First-principles data

crystal & space group & system & measured & theory & calculated electronic band gap [eV] \\
\hline
α-mercury(I) molybdate & - & - & - & HSE06@PBE & 2.6 \\
Janus SnSSe & - & sheet, 1 layer thick & SnSSe (alloy, P-3m1): band gap = 1.59 eV (nanostructure, diffuse reflectance) & HSE06 & 1.6 \\
WSiGe & Pmmn & (010) face, 8.1 Å slab & - & PBE & 0.0 \\
CaMgS2 & R-3m & - & - & PBEsol & 2.5 \\
In2Al2P3As & Amm2 & - & - & PBEsol & 1.3 \\
Mo3Se4 & R-3m & sheet, 2 layers & bulk Mo3Se4 (Chevrel phase, R-3): band gap = 0 eV (a metal, no gap) & optB88-vdW & 0.0 \\
Sb2Te3 (antimony tritelluride) & R-3m & sheet, 1 layer thick & bulk Sb2Te3 (tetradymite, R-3m): band gap = 0.3 eV (298 K) & revPBE+D3(BJ) & 0.8 \\
SrBi2O6 & P-31m & (11-20) face, 8.4 Å slab & bulk SrBi2O6 (P-31m): optical gap = 2.0 eV (diffuse reflectance) & HSE06 & 2.3 \\